{"compound": "tetragonal NaBiTi2O6", "space_group": "P4mm", "method": "mBJ", "calculated band gap E_g [eV]": 3.16, "experimental value": "Bi0.5Na0.5TiO3 (rhombohedral perovskite, R3c): band gap 3.3 eV"}
{"compound": "ilmenite-type ZnTiO3", "method": "DFT (PBEsol)", "heat of formation [eV/atom]": -2.49, "experimental value": "formation enthalpy -309.1 kcal/mol (298 K)"}
{"compound": "orthorhombic TaMnIr2", "space_group": "Pmmm", "system": "at 8 GPa", "method": "MGGAC", "remark": "not the ground state", "calculated band gap E_g [eV]": 0.00}
{"compound": "monoclinic Sn2SeTe", "space_group": "Cm", "system": "uniaxial strain ∥ [100]: +1%, transverse dimensions constant", "method": "MS0", "remark": "doubtful: the gap is so narrow that the bands may be inverted", "electron band mass [mₑ]": 0.18}
{"compound": "Fe5GaIn2", "space_group": "P4/mmm", "system": "at 5 GPa", "method": "DFT (PBEsol)", "calculated band gap E_g [eV]": 0.00}
{"compound": "tetragonal Mn2Pd3Ni5", "space_group": "P4/mmm", "method": "MACE-MPA-0 (machine-learned potential)", "bulk modulus [GPa]": 148}
{"compound": "tetragonal CuMoFe2Pt4", "space_group": "P4/mmm", "system": "biaxially strained by +1.5% in the (001) plane", "method": "DFT (PBEsol)", "unit cell dimension a [Å]": 2.757, "cell parameter along the c axis [Å]": 14.65, "ρ_calc [g/cc]": 15.68, "mean nearest-neighbour distance [Å]": 2.653, "shortest bond length from Mo to its first coordination sphere [Å]": 2.755, "longest Mo–X distance (X = first-shell neighbor) [Å]": 2.757}
{"compound": "Na2Hg2CaBi2", "space_group": "R-3m", "method": "vdW-DF-C09", "heat of formation [eV/atom]": -0.40}
{"compound": "orthorhombic MnB4", "space_group": "Immm", "system": "+1.5% (001) biaxial strain, out-of-plane dimension fixed", "method": "DFT (r2SCAN)", "DOS near E_F (about ±0.2 eV) [states/eV per atom]": 0.099, "spin polarization near E_F [%]": -23.02, "largest single-site spin moment (m_max) [μ_B]": 0.727}
{"compound": "BeCu3S4", "space_group": "P-43m", "method": "HSE03+SOC", "DOS near E_F (about ±0.2 eV) [states/eV per atom]": 0.386, "isotropic shear modulus μ (Hill approximation) [GPa]": 32.78, "E_Hill [GPa]": 87.30, "elastic stiffness constant C11 [GPa]": 120.6, "elastic stiffness constant C12 [GPa]": 69.25, "elastic stiffness constant C44 [GPa]": 38.59}
{"compound": "orthorhombic V5In", "space_group": "Cmmm", "method": "PET-MAD-S 1.6 (machine-learned potential)", "isotropic shear modulus μ (Hill approximation) [GPa]": 59.39, "E_Hill [GPa]": 158.1, "Poisson's ratio (Voigt–Reuss–Hill average)": 0.331, "longitudinal sound velocity v_l (polycrystalline) [km/s]": 5.784, "isotropic aggregate V_S [km/s]": 2.908, "Θ_D (elastic) [K]": 397.6}
{"compound": "tetragonal MnZn", "space_group": "P4/mmm", "system": "same cell size and shape as MnAl", "method": "TPSS", "total magnetic moment per atom [μB per atom]": 1.46}
{"compound": "CO2-III", "system": "at 4 GPa", "method": "HISS", "electron band mass [mₑ]": 1.16}
{"compound": "La2Mo4O15", "space_group": "P21/c", "system": "+1% biaxial strain in the (001) plane", "method": "r2SCAN0+SOC", "calculated direct band gap [eV]": 5.766}
{"compound": "rhombohedral In3Se2", "space_group": "R-3m", "method": "DFT (r2SCAN)", "heat of formation [eV/atom]": -0.48}
{"compound": "orthorhombic Mg2Pb3S4Se", "space_group": "Imm2", "method": "DFT (r2SCAN)", "heat of formation [eV/atom]": -0.85}
{"compound": "monoclinic Li2Tl2SiS6", "space_group": "Cc", "method": "DFT (LDA)", "calculated band gap E_g [eV]": 1.25}
{"compound": "cubic TiReCo4", "space_group": "F-43m", "method": "TPSS", "DOS near E_F (about ±0.2 eV) [states/eV per atom]": 1.307, "spin polarization near E_F [%]": -31.29, "largest single-site spin moment (m_max) [μ_B]": 1.344}
{"compound": "TiSi2C3", "space_group": "Cmc21", "method": "DFT (r2SCAN)", "V/N [Å³ per atom]": 11.1}
{"compound": "Hf2Si", "space_group": "P-62m", "method": "SevenNet-0 (machine-learned potential)", "heat of formation [eV/atom]": -0.67, "experimental value": "Hf2Si (I4/mcm): formation enthalpy -190 kJ/mol (298 K)"}
{"compound": "rhombohedral TlTaF6", "space_group": "R-3m", "method": "OFR2", "electron band mass [mₑ]": 0.89}
{"compound": "tetragonal Sr2TaNbN2O4", "space_group": "P4cc", "method": "hybrid DFT (HSE06)", "ρ_calc [g/cc]": 6.776, "mean nearest-neighbour distance [Å]": 2.050, "unit cell dimension a [Å]": 5.573, "cell parameter along the c axis [Å]": 8.538}
{"compound": "CaLu3Se4", "space_group": "Cmmm", "method": "DFT (PBEsol)", "V/N [Å³ per atom]": 22.1}
{"compound": "orthorhombic PtAgCuAl", "space_group": "Pmmm", "method": "DFT (r2SCAN)", "heat of formation [eV/atom]": -0.37}
{"compound": "rhombohedral Pb4ZnSe5", "space_group": "R-3m", "method": "DFT (r2SCAN)", "heat of formation [eV/atom]": -0.61}
{"compound": "rhombohedral BaNiCl6", "space_group": "R-3m", "system": "at 4 GPa", "method": "DFT (r2SCAN)", "median photon energy hν for optical transitions [eV]": 1.559}
{"compound": "triclinic MnZn2WO6", "space_group": "P1", "system": "spiral magnetic structure, 120° turn angle", "method": "hybrid DFT (HSE06)", "calculated band gap E_g [eV]": 2.40}
{"compound": "orthorhombic Gd2YMn4Sn4", "space_group": "Immm", "method": "MS0", "remark": "not the ground state", "DOS near E_F (about ±0.4 eV) [states/eV per atom]": 0.713, "spin polarization near E_F [%]": -50.47, "largest single-site spin moment (m_max) [μ_B]": 6.941}
{"compound": "tetragonal Sr2PtCoSi2", "space_group": "P-4m2", "system": "biaxially strained by -0.8% in the (001) plane", "method": "DFT (PBEsol)", "V/N [Å³ per atom]": 22.5}
{"compound": "hexagonal Ta2Rh2GaAl", "space_group": "P-6m2", "method": "LAK", "calculated band gap E_g [eV]": 0.00}
{"compound": "Ge2Bi2S5", "system": "free-standing 2D crystal, same cell size and shape as Ge2Bi2Se5", "method": "GW (G₀W₀@r2SCAN)", "calculated band gap E_g [eV]": 0.75}
{"compound": "hexagonal LaYNi4Ga2", "space_group": "P-6m2", "system": "biaxially strained by +1.2% in the (0001) plane", "method": "hybrid DFT (HSE06)", "calculated band gap E_g [eV]": 0.00}